Experimentally, LiCrO2 (R-3m) has an ordered moment of 2.68 μB (for Cr, give or take 0.13). According to r²SCAN, the lithium chromium oxide LiCrO2 [#62] has a largest atomic moment of 2.37 μB, a magnetisation of 0.00 T and a lead of parallel spins over the best other order of -54 meV per magnetic atom.
At the r²SCAN level, MnAg3 intermetallic [#139] shows a volume of 16.9 Å³/atom.
At the HSE level, GaSO3Cl2F [#2] shows a calculated band gap of 5.76 eV.
At the r2SCAN+U level, the sodium copper oxide Na9Cu7O8 [#38] shows a magnetic moment of 0.00 μB/atom.
At the r²SCAN level, Sr3SnS [Pnma] shows a shear modulus of 19 GPa and a Young's modulus of 48 GPa.
According to a fit to the RPA's screening (on r2SCAN's bands), Sb2S5 [P21] has an inverse range of the screening of 1.19 Å⁻¹.
At the r²SCAN level, Pb3Sb4O9 [#161] shows a density of 6.88 g/cm³, an energy above competing phases of 46 meV/atom and a cohesive energy of 4.08 eV/atom.
According to r2SCAN+rVV10, the iridium germanide IrGe2 [#64] has a spin polarisation of the current, negative for the minority spin of 0.00 %, a root-mean-square Fermi velocity of 7.06 10⁵ m/s, a lowest plasma frequency of any direction of 3.18 eV, a resistivity times mean free path of 14.7 10⁻¹⁶ Ω m², a resistivity times mean free path, along the best axis of 11.7 10⁻¹⁶ Ω m² and a resistivity times mean free path, along the worst axis of 30.5 10⁻¹⁶ Ω m².
At the r²SCAN level, the lanthanum rhenium oxide La4Re6O19 [#197] (wavelength: 633, thickness: 10) shows a share of sunlight that a flat surface absorbs of 77 %, a transmittance of daylight through a film 10 nm thick of 81 %, a mean absorption of a small sphere in water from 400 to 700 nm of 6.7 μm² per μm³, a mean absorption of a small sphere in water from 700 to 1350 nm of 8.5 μm² per μm³ and a mean ε2 of the transitions between bands from 800 to 2500 nm of 7.6.
According to HSE, Au2Cr3Hf4Si3O24 [#1] has a calculated band gap of 1.52 eV.
According to HSE, the magnesium tin tantalum oxide Mg2SnTa2O9 [#15] has a calculated least direct gap of 4.23 eV, a calculated band gap with spin-orbit coupling of 4.07 eV, a density of 6.95 g/cm³ and an energy above competing phases of 78 meV/atom.
According to HSE06+D3, MoP2S2 [P3m1] (temperature: 300) has a lattice thermal conductivity in its best direction at 300 K by the Boltzmann equation in HSE06 of 68.53 W/(m K), a mean lattice thermal conductivity with one isotope of each element at 300 K by the Boltzmann equation in HSE06 of 49.81 W/(m K), a share of the heat-carrying phonons' scattering that is by four-phonon collisions at 300 K by the Boltzmann equation in HSE06 of 8.5 %, a free path beyond which half of the heat is carried at 300 K by the Boltzmann equation in HSE06 of 72.3 nm, a lattice thermal conductivity along a at 300 K by the Boltzmann equation in HSE06 of 68.53 W/(m K) and a lattice thermal conductivity along b at 300 K by the Boltzmann equation in HSE06 of 68.53 W/(m K).
At the r2SCAN's bands fitted to HSE06's (with spin-orbit coupling) level, stannite Cu2CdSiTe4 (temperature: 600, bands: hse06, carriers: electrons, doping: 19) shows a band gap of the bands used, in HSE06 with spin-orbit coupling of 1.13 eV.
According to r²SCAN, V3Co20B6 [Fm-3m] has a magnetic moment of 0.74 μB/atom.
According to r2SCAN+rVV10, (NOF2)(BF4) [P1] has a bulk modulus of 22 GPa.
Experiment gives Y2S3 (P21/m) a formation enthalpy of -1180 kJ/mol, or -2.446 eV/atom (298 K). At the r²SCAN level, the yttrium sulfide Y2S3 [#176] shows a formation energy of -2.32 eV/atom.
At the r²SCAN level, the scandium hafnium telluride ScHfTe3 [#44] shows a volume of 29.0 Å³/atom.
According to r2SCAN+U, the mercury nickel oxide HgNiO2 [#166] (temperature: 300) (remark: without scattering by spins) has a lattice thermal conductivity in its best direction at 300 K by the Boltzmann equation in r2SCAN+U of 29.59 W/(m K), a mean lattice thermal conductivity with one isotope of each element at 300 K by the Boltzmann equation in r2SCAN+U of 21.88 W/(m K), a lattice thermal conductivity along a at 300 K by the Boltzmann equation in r2SCAN+U of 17.25 W/(m K), a lattice thermal conductivity along b at 300 K by the Boltzmann equation in r2SCAN+U of 17.25 W/(m K) and a lattice thermal conductivity along c at 300 K by the Boltzmann equation in r2SCAN+U of 29.59 W/(m K).
According to r2SCAN with independent particles and HSE06's gap, where absorption reaches 1 per μm, the titanium tin oxide Ti6Sn7O26 [#15] (gap: HSE06, wavelength: 589, thickness: 500) has a photon energy at which absorption reaches 1 per μm of 4.30 eV.
According to r2SCAN+rVV10, Hg2Cd(AsF6)F [#159] has a volume of 17.2 Å³/atom.
According to r2SCAN+U, CrVO4 [P2/c] has a magnetic moment of 0.00 μB/atom.
At the r²SCAN level, the beryllium vanadium oxide Be3V2O8 [#146] shows a formation energy of -2.67 eV/atom.
At the r²SCAN level, the lead magnesium sulfide PbMgS2 [#166] shows a formation energy of -1.11 eV/atom.
At the r²SCAN level, γ-Ca2SiO4 [#62] (temperature: 600) shows a lattice thermal conductivity along c at 600 K by the Boltzmann equation in r2SCAN of 4.12 W/(m K).
According to GGA-PBEsol, Si3C4P [#215] has a magnetic moment of 0.00 μB/atom.
At the HSEsol level, the calcium lanthanum selenide CaLa2Se4 [#122] shows a static dielectric constant of 18.8.
At the GGA-PBEsol level, the tin germanide Sn3Ge [#9] shows a volume of 31.6 Å³/atom.
At the HSE06 with spin-orbit coupling where it matters, at 300 K level, BaLaAgO2 [Cmcm] (carriers: holes) shows a density-of-states mass of the holes in HSE06 of 0.93 mₑ.
According to r²SCAN, BSb3N [#150] (wavelength: 633, thickness: 10) has a least plasma energy over polarisations of 0.01 eV, a ratio of the second-greatest to the greatest of the three principal plasma energies of 1, a reflectance at 633 nm of 67 %, a plasmonic quality −ε1/ε2 at 633 nm of 0.54, a lightness L* of 85 and a redness a* of 1.
In experiments on CuFeO2 (R-3m), the saturation moment per atom is 1.25 μB (delafossite, rhombohedral, powder, in a saturating field, 8 K, pulsed-field magnetization). At the r2SCAN+rVV10 level, delafossite CuFeO2 [R-3m] shows a magnetic moment of 0.00 μB/atom.
According to r²SCAN, the hafnium niobium nitride Hf6NbN7 [#160] has a shear modulus of 183 GPa and a Young's modulus of 450 GPa.
According to HSE, TlPF6 [#15] has a calculated least direct gap of 7.49 eV and a calculated band gap with spin-orbit coupling of 6.75 eV.